Calculations on KCrS2 [P-3m1] with DFT (PBEsol) yield an atomic volume of 19.8 A^3/atom. In the lab, KCrS2 (R-3m) shows a volume of 19.99 Å³/atom (diffraction).
Calculations on SnZnSSe [P3m1, #156] with DFT (LDA) yield an atomic volume of 24.0 A^3/atom.
With DFT (PBEsol), we obtain for ZrIr3Ge4 [Pm] an atomic volume of 16.4 A^3/atom.
With DFT (PBEsol), we obtain for Ca2Rh2Sb [C2/c] an atomic volume of 21.4 A^3/atom.
Calculations on V2Mo2C3 [C2/m, #12] with DFT (PBEsol) yield an atomic volume of 10.4 A^3/atom.
Calculations on Cd5STe4 [R3m] with Stillinger-Weber (force field) yield an atomic volume of 32.0 A^3/atom.
With DFT (r2SCAN), we obtain for Ca2Au3InAl4 [P-4m2, #115] an atomic volume of 20.7 A^3/atom.
With rev-vdW-DF2, we obtain for NbWS4 [Cm, #8] an atomic volume of 18.4 A^3/atom.
Calculations on Hf4Ta2NbC7 [C2/m, #12] with DFT (PBEsol) yield an atomic volume of 11.6 A^3/atom.
Calculations on Sc6CoNiIn4 [I4/mmm] with MACE-MPA-0 (machine-learned potential) yield an atomic volume of 20.2 A^3/atom.
Calculations on Cu5Al4 [I4/mmm, #139] with EAM (force field) yield an atomic volume of 14.3 A^3/atom.
With DFT (PBEsol), we obtain for MgCd2STe2 [Cm, #8] an atomic volume of 30.2 A^3/atom.
Calculations on Cs2BaSrTe2F2 [P4mm, #99] with SevenNet-0 (machine-learned potential) yield an atomic volume of 33.4 A^3/atom.
Calculations on BaSrS12 [C2] with DFT (PBEsol) yield an atomic volume of 25.2 A^3/atom.
Calculations on Al3GaN2PSb [Amm2, #38] with DFT (r2SCAN) yield an atomic volume of 16.4 A^3/atom.
Calculations on SrPtSb2 [Cmcm, #63] with PET-OMat-S (machine-learned potential) yield an atomic volume of 27.7 A^3/atom.
Calculations on Nb3W4Mo [P4mm] with DFT (r2SCAN) yield an atomic volume of 16.6 A^3/atom.
Calculations on TaPtSi [P2_1/m, #11] with MACE-MPA-0 (machine-learned potential) yield an atomic volume of 15.7 A^3/atom.
With r²SCAN+D3(BJ), we obtain for Po3Bi2 [R-3m, #166] an atomic volume of 36.7 A^3/atom.
With DFT (r2SCAN), we obtain for Ti3Cr2N5 [Immm, #71] an atomic volume of 9.3 A^3/atom.
With DFT (PBEsol), we obtain for Na2ScSbSe3S [Pm] an atomic volume of 23.3 A^3/atom.
Calculations on Ag4SiGeTe6 [Cm, #8] with PET-OMat-S (machine-learned potential) yield an atomic volume of 31.8 A^3/atom.
Calculations on Mg3BeC4N8 [I222, #23] with PET-OMat-S (machine-learned potential) yield an atomic volume of 13.0 A^3/atom.
With PET-MAD-S 1.6 (machine-learned potential), we obtain for B2NP [R3m] an atomic volume of 8.8 A^3/atom.
Calculations on InGa3Al4N6P2 [Cm, #8] with PET-OMAD-S (machine-learned potential) yield an atomic volume of 13.5 A^3/atom.
With DFT (r2SCAN), we obtain for BaAsF [Cmcm, #63] an atomic volume of 24.0 A^3/atom.
Calculations on Mg2Hg3S4Se [I-4m2, #119] with DFT (PBEsol) yield an atomic volume of 25.0 A^3/atom.
Calculations on MnBiS2 [C2/m, #12] with hybrid DFT (HSE06) (remark: doubtful) yield an atomic volume of 22.6 A^3/atom.
With MEAM (force field), we obtain for Co4Pt [I4/m, #87] an atomic volume of 12.2 A^3/atom.
Calculations on Yb2O2Se [P-3m1] with DFT (PBEsol) yield an atomic volume of 15.9 A^3/atom. Measurements on it find a volume of 16.41 Å³/atom (diffraction).
With PET-MAD-S 1.6+D3(BJ) (machine-learned potential), we obtain for Cu2HgSnTe4 [Fmm2, #42] an atomic volume of 29.8 A^3/atom.
Calculations on CoNi4Si10 [I4/m, #87] with DFT (r2SCAN) yield an atomic volume of 12.8 A^3/atom.